HgGeTe₂, 2D form, isotropic in-plane strain of +1.2%
functional: CHGNet 0.3.0 (machine-learned potential)
energy relative to the unstrained cell: 0.445 meV/atom
mean in-plane stress, positive in tension: 0.144 N/m

monoclinic Ta₂NbMoC₄ [No. 12], biaxial ε_∥ = +1.5%, (100) plane
functional: DFT-PBEsol
density of states within about 0.2 eV of the Fermi level: 0.313 states/eV per atom
energy relative to the unstrained cell: 8.334 meV/atom
mean in-plane stress, positive in tension: 8.736 GPa

monoclinic Si₅GeN₈ [No. 6], +0.75% uniaxial strain parallel to [100]
functional: DFT-PBEsol
lattice constant a: 7.736 Å
lattice constant b: 2.936 Å
lattice constant c: 7.697 Å
density: 3.568 g/cm³
mean distance to the nearest neighbour: 1.743 Å
shortest distance from N to its first shell of neighbours: 1.720 Å

Cu2Te [Cmcm]
functional: DFT-PBE
density of states within about 0.2 eV of the Fermi level: 0.101 states/eV per atom

tetragonal HfTiCN [No. 123], in the HfZrCN lattice
functional: DFT-PBEsol
resistivity times mean free path, ρλ (in the basal plane): 11.58 10⁻¹⁶ Ω m²
resistivity times mean free path, ρλ (along c): 10.09 10⁻¹⁶ Ω m²

cubic SrTiO₃
functional: DFT-PBE
Poisson's ratio (Hill average): 0.235
longitudinal speed of sound in a polycrystal: 7.944 km/s
transverse speed of sound in a polycrystal: 4.673 km/s
elastic Debye temperature: 669.1 K
lab value: Poisson's ratio 0.236, longitudinal speed of sound 8.03 km/s (perovskite, isotropic aggregate), transverse speed of sound 4.778 km/s (perovskite, 298 K, Hill average of single-crystal elastic constants, ultrasonic pulse), Debye temperature 689.6 K (perovskite, 298 K, from elastic constants, from room-temperature elastic constants)

monoclinic Nb₂AsP [No. 9], biaxial ε_∥ = -0.8%, (001) plane
functional: DFT-PBEsol
volume: 16.2 Å³ per atom

tetragonal InGa₃Sb₄ [No. 115]
functional: DFT-PBE
remark: doubtful: it includes the strain energy of another functional's geometry
formation energy: -0.13 eV per atom

MgSiO3 [R3c]
functional: DFT-PBE
elastic constant C13: 98.84 GPa
elastic constant C33: 359.8 GPa
elastic constant C44: 126.0 GPa
Poisson's ratio (Hill average): 0.235
longitudinal speed of sound in a polycrystal: 10.14 km/s
transverse speed of sound in a polycrystal: 5.968 km/s
lab value: MgSiO3 (Pnma): transverse speed of sound 6.56 km/s (isotropic average of Brillouin elastic constants); MgSiO3 (enstatite, Pbca): Poisson's ratio 0.22; MgSiO3 (perovskite, Pnma): longitudinal speed of sound 11.1 km/s (298 K)

monoclinic Ge₄S₂SeTe [No. 6], (001) biaxial strain, ε_∥ = +2%, ε_⊥ = 0
functional: DFT (LDA)
electron effective mass: 0.24 electron masses

orthorhombic MoRuSiGe [No. 25]
functional: MS2
remark: doubtful: it includes the strain energy of another functional's geometry
formation energy: -0.18 eV per atom

orthorhombic FeCo₃ [No. 47], -2% uniaxial strain parallel to [010]
functional: DFT-PBEsol
longest distance from Fe to its first shell of neighbours: 2.490 Å
mean transverse strain: 0.831 %